[GGA-PBEsol] Na2H2S (C2/c) (remark: without LO-TO splitting): top optical phonon = 3918 cm-1
[DFT-LDA] Br1 F2 Na1 (P6_3/mmc) (remark: without LO-TO splitting): top optical phonon = 539 cm-1
[GGA-PBEsol] SrSn5 (P6/mmm), on the lattice of SrIn5 (remark: without LO-TO splitting): top optical phonon = 150 cm-1
[PET-MAD-S 1.6 (machine-learned potential)] Rh1 Zn1 (Pm-3m) (remark: without LO-TO splitting): top optical phonon = 220 cm-1
[PET-OMAD-S (machine-learned potential)] Zn6STe5 (C222) (remark: without LO-TO splitting): top optical phonon = 274 cm-1
[sX-LDA] H1 I2 Rb1 (I4/mcm), lattice parameters set to CsHI2 values (remark: without LO-TO splitting): top optical phonon = 690 cm-1
[PET-OMAD-S (machine-learned potential)] Ge1 Si1 (Cm), at 3 GPa (remark: without LO-TO splitting): top optical phonon = 495 cm-1; vs observed: Si0.5Ge0.5 (diamond-type random alloy, Fd-3m): highest zone-centre phonon 490 cm⁻¹ (film, 300 K, Raman scattering)
[PET-OMat-S (machine-learned potential)] MoNi3 (Pmmm), on the lattice of MoPt3 (remark: without LO-TO splitting): top optical phonon = 153 cm-1